formula & symmetry & system & method & remark & result & lab value \\
\hline
tungsten(IV) sulfide & P6$_3$/mmc & two-dimensional structure, 1L nanosheet & PET-OMAD-S+D3(BJ) (machine-learned potential) & - & cleavage energy 0.91 J/m² & - \\
SiC & Cm & (010) surface, 5.8 Å film & DFT-PBEsol & - & mean distance to the nearest neighbour 1.652 Å; distance between the film's outermost nuclei 6.532 Å; shortest distance between two atoms 1.388 Å & - \\
bismuth indium sulfide (BiInS$_3$) & Cm & - & GW (G₀W₀@PBE) & - & theoretical band gap 1.77 eV & BiInS3 (Pnma): band gap = 1.3 eV (film, 500 nm, optical absorption) \\
Li-Ga compound Li$_2$Ga & Cmcm & - & DFT (r2SCAN) & - & lattice constant a 4.505 Å; lattice constant b 9.335 Å; lattice constant c 4.310 Å & a = 4.562, b = 9.542, c = 4.364 Å (diffraction, on the paper's own axes) \\
LaPt5 & P6/mmm & - & r2SCAN+SOC & doubtful: it includes the strain energy of another functional's geometry & formation energy -0.80 eV per atom & - \\
Hg$_3$O$_2$Cl$_2$ & P2$_1$/c & (001) slab, 9.6-Å-thick slab & DFT-PBE & doubtful: the cells may differ in a second way, such as a distortion that only some of them made, so their differences needn't come from the stated change & ionization potential 6.96 eV & - \\
Si$_4$GeC$_3$ & P$\bar{4}$3m & $\mathrm{Ge_{i}}^{0}$ center, 32 atoms/cell & DFT-PBEsol & - & density of states within about 0.4 eV of the Fermi level 0.102 states/eV per atom & - \\
barium cadmium antimonide (BaCd$_2$Sb$_2$) & P$\bar{3}$m1 & (10$\bar{1}$1) slab, 7.3-Å-thick slab & DFT (LDA) & - & ionization potential 3.81 eV & - \\